1. Ga4SnSiO10 [Amm2, #38]: DFT-PBEsol softest optical mode frequency at q = 0 (negative if unstable) 86.35 cm^-1
2. BIBO (BiB3O6): DFT-PBEsol softest optical mode frequency at q = 0 (negative if unstable) 125.6 cm^-1, average high-frequency dielectric constant 3.495, directionally averaged long-wavelength refractive index 1.870; vs observed: electronic permittivity = 2.9 (monoclinic, single crystal, along b, 300 K, polarized IR reflectivity), refractive index = 1.7854 (single crystal, middle principal value)
3. Al5PAs2Sb2 [Cm, #8]: PET-MAD-S 1.6 (machine-learned potential) softest optical mode frequency at q = 0 (negative if unstable) 62.96 cm^-1
4. MnPtP [F-43m, #216]: PET-OMat-S (machine-learned potential) softest optical mode frequency at q = 0 (negative if unstable) 198.7 cm^-1
5. ZrCoBi [F-43m], -1% uniaxial strain along [001]: MACE-MPA-0 (machine-learned potential) softest optical mode frequency at q = 0 (negative if unstable) 181.6 cm^-1
6. ordered Ge0.875Si0.125 [P3m1, #156]: DFT-PBEsol softest optical mode frequency at q = 0 (negative if unstable) 48.44 cm^-1
7. Mg5Zn2O7 [C2/m, #12], uniaxial strain ε = +4.5% along [010]: DFT-r2SCAN softest optical mode frequency at q = 0 (negative if unstable) 139.7 cm^-1, average high-frequency dielectric constant 3.447, directionally averaged long-wavelength refractive index 1.857
8. AlIn2GaO6 [R3, #146], lattice fixed to that of ScIn2GaO6: MACE-MPA-0 (machine-learned potential) softest optical mode frequency at q = 0 (negative if unstable) 113.8 cm^-1
9. ordered Cd0.5Zn0.5O [P3m1, #156], +2% equibiaxial strain in (0001), other strain components zero: DFT-PBE softest optical mode frequency at q = 0 (negative if unstable) 72.36 cm^-1
10. TaVN2 [P-6m2, #187]: DFT-PBEsol softest optical mode frequency at q = 0 (negative if unstable) 229.0 cm^-1
11. Mn3PtCo2Sb3 [P3m1, #156]: PET-OMat-S (machine-learned potential) softest optical mode frequency at q = 0 (negative if unstable) 61.85 cm^-1
12. hexagonal close-packed Ti, uniaxial strain ε = +2.25% along [0001]: DFT-PBE softest optical mode frequency at q = 0 (negative if unstable) 126.9 cm^-1
13. In6NP2As3 [P3m1, #156]: MACE-MPA-0 (machine-learned potential) softest optical mode frequency at q = 0 (negative if unstable) 28.47 cm^-1
14. MnFe2Co [R-3m, #166]: MEAM (force field) softest optical mode frequency at q = 0 (negative if unstable) 80.75 cm^-1
15. half-Heusler GdPtSb: DFT-r2SCAN softest optical mode frequency at q = 0 (negative if unstable) 115.6 cm^-1
16. ordered Sn0.5Si0.5O2 [Cmmm, #65], +1% strain along [100], no Poisson relaxation: DFT-PBE softest optical mode frequency at q = 0 (negative if unstable) 150.3 cm^-1, average high-frequency dielectric constant 4.205